Simulation summary

1. bowieite (dirhodium trisulfide): revPBE+D3 computed band gap Eg 0.28 eV [measured: band gap 0.8 eV (orthorhombic, thermal gap)]
2. SbSBr (Pnma): HSE computed band gap Eg 2.54 eV [measured: band gap 2.22 eV]
3. neodymium ferrite (No. 62), after r2SCAN+U structural relaxation: LAK (remark: 4f levels left out) computed band gap Eg 2.13 eV [measured: optical gap 2.06 eV (orthorhombic)]
4. InPS4 (No. 82): PBE0 computed band gap Eg 4.29 eV [measured: band gap 3.44 eV]
5. KZn4(BO3)3 (No. 13), r2SCAN-optimized structure: r2SCANh computed band gap Eg 4.38 eV
6. rock-salt thulium(II) telluride (No. 225), 4f electrons not frozen in the core, structure relaxed with r2SCAN+U: B3LYP computed band gap Eg 1.01 eV [measured: band gap 0.35 eV]
7. CsLu7S11 (No. 64), geometry from r2SCAN plus rVV10 nonlocal correlation: HSE computed band gap Eg 2.78 eV
8. Cs4Ge(P2Se6)2 (No. 29): vdW-DF2 computed band gap Eg 0.87 eV [measured: Cs4Ge(P2Se6)2 (orthorhombic): band gap 2.0 eV]
9. calcite-type VBO3 (R-3c), on the r2SCAN+U structure: PBE0 computed band gap Eg 3.62 eV
10. orthorhombic silicon(IV) selenide, geometry from r2SCAN plus rVV10 nonlocal correlation: LAK computed band gap Eg 2.21 eV [measured: SiSe2 (phase not stated): band gap 2.4 eV]
11. tetragonal TlSe (I4/mcm): GGA-PBEsol computed band gap Eg 0.00 eV [measured: band gap 0.74 eV (298 K)]
12. rock-salt calcium monotelluride (No. 225): HSE computed band gap Eg 2.32 eV [measured: optical gap 4.1 eV]